Simulation summary

Crystal, Space group, System, Method, Remark, Result, expt.
hexagonal Cr2TiW2N5, #187, "P-6m2-ordered, unlike-pair fraction 10%", PET-OMat-S (machine-learned potential), -, ΔH_f -0.66 eV atom⁻¹, -
dolomite CaMgC2O6, R-3, +0.8% uniaxial strain along [11-20], evGW0@r2SCAN, -, "theoretical direct gap E_g,dir 9.831 eV", -
hexagonal Cd2WVN4, #187, at the lattice parameters of Cd2WMoN4, MS-B86bl, -, density of electronic states g(E) within roughly 0.2 eV on either side of the Fermi level 0.242 states/eV per atom; spin polarisation of the electronic states near the Fermi level -19.91 %; largest on-site spin moment 0.961 μB, -
orthorhombic Al5Ag, #51, -, PET-OMat-S (machine-learned potential), -, lowest Γ-point phonon frequency excluding acoustic modes (imaginary reported as negative) 65.48 cm⁻¹, -
hexagonal UIr3B2, #191, "uniaxially strained by +1.5% along [0001], zero transverse strain", r2SCAN meta-GGA, doubtful, lowest Γ-point phonon frequency excluding acoustic modes (imaginary reported as negative) 55.40 cm⁻¹, -
cubic V6GaFe, #200, -, MACE-MPA-0 (machine-learned potential), without LO-TO splitting, highest optical phonon frequency at Γ 160 cm⁻¹, -
BaZrN2, R-3m, -, optB88-vdW, -, theoretical energy band gap 0.00 eV, "BaZrN2 (P4/nmm): band gap = 1.97 eV (polycrystal, optical absorption edge)"
tetragonal Y2MnNi4Sb3, #115, -, DFT-LDA, -, theoretical energy band gap 0.00 eV, -
rhombohedral Y4Ti3O12, #148, -, LAK, -, "theoretical direct gap E_g,dir 3.503 eV", -
monoclinic BaMg2Si2O7, #15, [100] axis strained uniaxially by -1%, r2SCAN meta-GGA, -, mean atomic volume 13.1 Å³ per atom, unstrained BaMg2Si2O7 (C2/c): volume = 13.19 Å³/atom (diffraction)
orthorhombic MnNi3Te2Se2, #35, -, DFT (PBEsol), -, mean atomic volume 19.9 Å³ per atom, -
tetragonal F (fluorine), #139, -, rVV10, -, theoretical energy band gap 0.00 eV, -
rhombohedral Sc4PdPt2Ga, #166, [0001] axis strained uniaxially by -1.5%, r2SCAN meta-GGA, -, average lateral strain 0.459 %, -
cubic LiScPdGe, #215, -, DFT-LDA, doubtful: it includes the strain energy of another functional's geometry, ΔH_f -0.58 eV atom⁻¹, -
C6H14N2, P21/c, "+2.25% biaxial strain in the (001) plane, other dimensions held", rVV10, -, hole effective mass (harmonic mean over directions) 2.301 mₑ; strain energy 0.614 meV atom⁻¹; direction-averaged in-plane stress σ_ip (positive for tension) 0.543 GPa, -
monoclinic Mo5Ru3Ni2, #8, under an applied pressure of 5 GPa, r2SCAN meta-GGA, -, mean atomic volume 13.7 Å³ per atom, -
monoclinic YScTl2Te4, #10, -, MS1, -, hole effective mass (harmonic mean over directions) 0.189 mₑ, -
A15 triniobium aluminide, -, -, DFT-LDA, -, ΔH_f -0.18 eV atom⁻¹, "formation enthalpy = -77 kJ/mol (powder, 298 K, Knudsen effusion vapour pressure)"
TiTe3, P4/mmm, -2% biaxial strain in the (110) plane, SCAN+rVV10, -, density of electronic states g(E) within roughly 0.2 eV on either side of the Fermi level 0.467 states/eV per atom; mean carrier speed at the Fermi energy 8.074 10⁵ m/s; spin polarisation of the electronic states near the Fermi level 42.67 %; largest on-site spin moment 1.647 μB; strain energy 12.76 meV atom⁻¹; direction-averaged in-plane stress σ_ip (positive for tension) -3.465 GPa, -
monoclinic Os3Pd4, #12, at the lattice parameters of Fe3Pd4, DFT (PBEsol), -, incompressibility 376 GPa, -
cubic VCd3, #221, -, PBEsol+DMFT, -, maximum dynamically screened moment of a d shell in the paramagnetic state 3.862 μB; maximum short-time (τ = 0) d-shell moment 4.005 μB, -
triclinic C14H14Cl2HgN2O, #2, under an applied pressure of 3 GPa, r2SCAN meta-GGA, -, theoretical energy band gap 2.26 eV, -
orthorhombic Y2LuZn6Al6, #69, -, r2SCAN meta-GGA, -, ΔH_f -0.44 eV atom⁻¹, -
K2CaPbI6, Fm-3m, -, DSH, -, theoretical energy band gap 4.79 eV, -